We ran PBE+D3 on beta-GaTe and found that its ΔEf is -0.4 eV/atom. Experimentally, GaTe (C2/m) has a formation enthalpy of -78.8 kJ/mol (298 K, calorimetry).
We ran SevenNet-l3i5 (machine-learned potential) on SnSiC2 [P63mc] and found that its ΔEf is 0.4 eV/atom.
When Lu2AlGaB8 [Amm2] is calculated with PET-OMAD-S (machine-learned potential), the ΔEf is -0.3 eV/atom.
We ran PBEsol on ZrScAg5Hg [Amm2] and found that its ΔEf is -0.1 eV/atom.
When PbSnO2 [I-4m2] is calculated with MACE-MPA-0 (machine-learned potential) (remark: doubtful: it includes the strain energy of another functional's geometry), the ΔEf is -1.4 eV/atom.
We ran PBEsol on CsInI2 [P-3m1] (remark: doubtful: it includes the strain energy of another functional's geometry) and found that its ΔEf is -1.1 eV/atom.
We ran PBE on ZrTiN2 [C2/m] and found that its ΔEf is -1.7 eV/atom.
We ran PET-OMat-S+D3(BJ) (machine-learned potential) on InGaAlSb2As [Pm] and found that its ΔEf is -0.1 eV/atom.
When a sheet of NbSe2 [P63/mmc] (1 layer) is calculated with PET-OMAD-S (machine-learned potential) (remark: doubtful: it includes the strain energy of another functional's geometry), the ΔEf is -0.9 eV/atom.
When rhombohedral Sb2Se3 is calculated with PBE+D3 (remark: doubtful: it includes the strain energy of another functional's geometry), the ΔEf is -0.3 eV/atom. When Sb2Se3 (Pnma) is measured, the formation enthalpy is -128.7 kJ/mol (298.15 K, weighted average of two determinations, calorimetry).
We ran PET-OMAD-S (machine-learned potential) on ZrSiC2 [P3m1] and found that its ΔEf is 0.0 eV/atom.
When TaNb3V2C6 [C2/m] is calculated with PBEsol, the ΔEf is -0.6 eV/atom.
We ran PBE on YSc2InN4 [I-4m2] and found that its ΔEf is -1.3 eV/atom.
When Sn5SeTe4 [R-3m] is calculated with r2SCAN (remark: doubtful: it includes the strain energy of another functional's geometry), the ΔEf is -0.3 eV/atom.
We ran PBEsol on Mg2Cd2Te3Se [C2] and found that its ΔEf is -0.7 eV/atom.
We ran r2SCAN on Hf2Zr2TaNbN6 [Amm2] and found that its ΔEf is -1.6 eV/atom.
When AlIn3AsSb3 [R3m] is calculated with PET-OMAD-S+D3(BJ) (machine-learned potential), the ΔEf is 0.0 eV/atom.
We ran r2SCAN on Pb3SSe2 [Immm] and found that its ΔEf is -0.7 eV/atom.
We ran PBE+D3(BJ) on Bi3SbSe3Te3 [Cm] and found that its ΔEf is -0.3 eV/atom.
We ran PBEsol on rock-salt SrO [Fm-3m] (remark: doubtful: it includes the strain energy of another functional's geometry) and found that its ΔEf is -2.8 eV/atom. In the lab, it shows a formation enthalpy of -592 kJ/mol (298 K, Kubaschewski thermochemical tables).
When Hg2SiO4 [Fddd] is calculated with PBE+D3 (remark: doubtful: it includes the strain energy of another functional's geometry), the ΔEf is -1.4 eV/atom.
When a 2D sheet of In4Te2SeS [Cm] (layer number N = 1) is calculated with rev-vdW-DF2, the ΔEf is -0.3 eV/atom.
When AlCl3 [C2/m] is calculated with PET-MAD-S 1.6+D3(BJ) (machine-learned potential), the ΔEf is -1.9 eV/atom. Experimentally, it has a formation enthalpy of -705.5 kJ/mol, or -1.828 eV/atom (298 K, Kubaschewski thermochemical tables).
When α-SnS [Pnma] is calculated with PET-OMat-S (machine-learned potential) (remark: doubtful: it includes the strain energy of another functional's geometry), the ΔEf is -0.5 eV/atom. Measurements on it find a formation enthalpy of -100 kJ/mol (298 K).
We ran LDA on a 2D sheet of SbAsP2 [P1] (layer number N = 1) (remark: doubtful: it includes the strain energy of another functional's geometry) and found that its ΔEf is 0.2 eV/atom.
When Al4Ni3Ag [R-3m] is calculated with PBE, the ΔEf is -0.3 eV/atom.
When Ge3As4 [P-43m] is calculated with PET-OMAD-S (machine-learned potential), the ΔEf is 0.0 eV/atom.
When SnSiGe2 [Cm] is calculated with PBEsol, the ΔEf is 0.0 eV/atom.
When In2GaAlSb2As2 [Cm] is calculated with PBEsol, the ΔEf is -0.2 eV/atom.
When HgZnSeSO8 [Pm] is calculated with PBEsol, the ΔEf is -1.0 eV/atom.
We ran PBE on RhCo [Amm2] (remark: doubtful: it includes the strain energy of another functional's geometry) and found that its ΔEf is 0.1 eV/atom.
We ran LDA on YIn3N4 [Cmmm] (remark: doubtful: it includes the strain energy of another functional's geometry) and found that its ΔEf is -0.5 eV/atom.